## Cr5Re (Cmmm)
DFT-PBEsol results
electronic density of states near the Fermi level (within about 0.2 eV): 0.918 states/eV per atom

## Cs2NaO9Ta3 (P-3m1)
DFT-r2SCAN results
calculated band-gap energy: 2.14 eV

## O6Sb2Sn (C2/c), biaxial ε∥ = -0.8%, (001) plane
MACE-MPA-0 (machine-learned potential) results
volume: 13.5 Å3/atom

## Mo, uniaxial strain ε = +2.4% along [001]
DFT-r2SCAN results
volume: 15.9 Å3/atom
experimental value: unstrained Mo (Im-3m): volume = 15.58 Å³/atom (diffraction)